Compound & Space group & System & Functional & Remark & Result & experiment \\
\hline
monoclinic InGa₂AlO₆ & C2/c & - & r2SCAN & - & calculated density 5.69 g/cc; energy above the convex hull of competing phases 38 meV per atom; cohesive energy Ec 5.17 eV per atom & - \\
cubic Laves phase HfCo₂ & - & - & r²SCAN+DMFT at 600 K with a fixed double counting, paramagnetic, with an assumed rate for phonons & with mostly assumed scattering & dc resistivity ρ at T = 600 K (DMFT) 53.2 μΩ·cm; paramagnetic DMFT Seebeck coefficient at 600 K -24 μV K⁻¹ & - \\
tetragonal NiRhTeO₆ & P4₂nm & temperature: 300 & Boltzmann equation in PET-OMat, on a structure that the potential relaxed and DFT didn't & without scattering by spins & direction-averaged lattice thermal conductivity at 300 K from the phonon BTE with a machine-learning interatomic potential 18.87 W m-1 K-1; κph at 300 K along the most thermally conductive direction, from the BTE using a machine learning potential (MLP) 22.38 W m-1 K-1; min. principal κL (300 K, BTE, MLIP) 17.12 W m-1 K-1; ratio of largest to smallest principal lattice thermal conductivity at 300 K from the phonon Boltzmann equation with a machine-learnt potential 1.31; κL,avg (300 K, isotopically pure, BTE, MLIP) 19.33 W m-1 K-1; BTE-calculated a-axis lattice thermal conductivity κL at T = 300 K using a machine learning potential (MLP) 17.12 W m-1 K-1 & - \\
tetragonal Cu₂AlBS₄ & I4̄ & - & r²SCAN+rVV10 & - & bulk modulus 107 GPa & - \\
monoclinic LaGaTe₂ & P2₁/m & - & r²SCANh & - & optical permittivity ε_opt 12.81; frequency of the softest optical mode at the Brillouin-zone center 51 cm^-1; highest zone-centre vibrational frequency including the LO shift 196 cm^-1 & - \\
tetragonal SrHgBr₄ & I4₁/a & - & HSE06 & - & calculated band gap 3.3 eV & - \\
triclinic Ga₂Ge₄O₁₁ & P1̄ & - & r²SCAN+rVV10 & - & net magnetic moment μ 0.0 μB per atom & - \\
monoclinic Mg₂CdSe₃ & Cc & - & HSEsol & - & E_form -1.2 eV per atom & - \\
In2S3 & R-3c & - & Boltzmann equation in r²SCAN+rVV10 & - & off-diagonal share of the lattice thermal conductivity at 300 K from r2SCAN Boltzmann transport 5.45 %; lattice thermal conductivity anisotropy κ_max/κ_min at 300 K (dispersion-corrected r2SCAN) 1.26; vdW-corrected r2SCAN phonon thermal conductivity κph in the direction of poorest heat conduction at 300 K 3.81 W m-1 K-1; mean phonon Γ/ω (r2SCAN+vdW, 300 K) 2.8 %; directionally averaged lattice thermal conductivity κL at 300 K from the r2SCAN phonon BTE 4.14 W m-1 K-1 & - \\
rhombohedral In₃GeO₆ & R3̄ & - & linear response in r²SCAN & - & electron-phonon coupling strength 0.32 & - \\
monoclinic MoRu₂ & C2/m & - & r2SCAN & - & current spin polarisation (positive for majority spin) 0.00 %; ωp,min over all directions 4.98 eV; largest plasma energy ħω_p along any direction 6.33 eV; resistivity × mean free path (ρλ) 8.1 10⁻¹⁶ Ω m²; (ρλ)_min (best transport axis) 6.4 10⁻¹⁶ Ω m²; product of bulk resistivity and mean free path along the least favourable axis 10.3 10⁻¹⁶ Ω m² & - \\
orthorhombic Ca₃Ga₄O₉ & Cmm2 & - & Boltzmann equation in r²SCAN & - & off-diagonal share of the lattice thermal conductivity at 600 K from r2SCAN Boltzmann transport 59.00 %; average phonon linewidth-to-frequency ratio at 600 K from the Boltzmann transport equation with r2SCAN 6.50 % & - \\
hexagonal Zr₆MnTe₂ & P6̄2m & wavelength: 633, thickness: 10 & r2SCAN & - & b* component in CIE L*a*b* color space 5; CIE 1976 a,b chroma 5; planar-surface αs 43 %; visible light transmittance of a film 10 nm thick 22 %; width of the photon-energy interval showing hyperbolic behaviour 0.00 eV; variation of reflectance R with polarisation at 633 nm 6 points & - \\
ZnGaPS & R3m & - & r²SCANh & - & static k value 10 & - \\
cubic Co₂VAl & Fm3̄m & - & r²SCAN, for the best-conducting or the mean polarisation & above a zero of ε1 at 0.41 eV that is too damped to count & Epl of the lowest plasmon mode (best-conducting or average polarization) 17.49 eV & - \\
Ba3Cd2Sb4 & C2/m & - & r2SCAN & - & calculated density 5.83 g/cc; cohesive energy Ec 3.02 eV per atom; Fermi-level density of states 0.113 per eV per atom & - \\
orthorhombic Bi₂Al₄O₉ & Pbam & - & r²SCAN0 & - & calculated band gap 5.2 eV & - \\
tetragonal CaCdF₄ & P4/mmm & - & r²SCAN+rVV10 & - & calculated density 4.84 g/cc; energy above the convex hull of competing phases 3 meV per atom; cohesive energy Ec 4.59 eV per atom & - \\
Ta2Pd3Se8 & Pbam & - & r2SCAN & - & κL along the highest-κ direction at 300 K (r2SCAN, BTE) 20.13 W m-1 K-1 & - \\
Na2AgSb & Cmcm & - & HSE06 & - & calculated Eg (direct) 1.15 eV & - \\
tetragonal InAlSb₂ & P4̄m2 & - & HSEsol & - & calculated band gap 1.3 eV & - \\
Ag2TeS3 & Cc & - & phonons at Γ and the response to a field (r²SCAN+rVV10) & - & zero-frequency dielectric constant ε(0) given to AMSET 13.8; effective PO phonon energy ħω_PO 19 meV & - \\
hexagonal URuSb & P6̄2m & - & r2SCAN & - & average volume per atom 21 A^3/atom & - \\
tetragonal thallium indium diselenide & - & - & HSE06 & - & calculated Eg (direct) 1.10 eV; calculated band gap including spin-orbit coupling 0.89 eV & smallest direct gap = 1.36 eV (TlSe type, single crystal, forbidden direct transition, extrapolated to zero pressure, optical absorption), band gap = 1.22 eV (single crystal, 300 K, indirect) \\
orthorhombic V₅GaC₂ & Immm & (012)-oriented surface & r²SCAN+rVV10 & - & surface formation energy 3.0 J/m2 & - \\
tetragonal SrBiMn₂O₆ & I4mm & - & r²SCAN+rVV10 & - & average volume per atom 11 A^3/atom & - \\
orthorhombic AcNiZn₂ & Cmcm & - & r2SCAN & - & E_form -0.3 eV per atom & - \\
tetragonal diiron boride & I4/mcm & - & r2SCAN & - & average volume per atom 9 A^3/atom & volume = 9.24 Å³/atom (diffraction) \\
monoclinic SrZnB₂O₅ & C2 & - & derived from AMSET without the carriers' screening of phonons (r²SCAN's bands fitted to HSE06's, with spin-orbit coupling), and from the phonons' Boltzmann equation (r²SCAN) & - & ZT_max (n-type, T = 600 K, κph scaled from 300 K) 0.054 & - \\
hexagonal Sc₂Fe₃Ir & P6₃/mmc & - & r2SCAN & - & net magnetic moment μ 1.1 μB per atom & - \\
Sr2V3O9 & Cc & - & HSE06, on the structure from r²SCAN+U, of the electrons alone, at long wavelengths & - & real part of the refractive index 1.964; birefringence 0.043 & - \\
monoclinic SrMo₂O₄(PO₄)₂ & P2₁/c & - & r2SCAN & - & E_form -2.4 eV per atom & - \\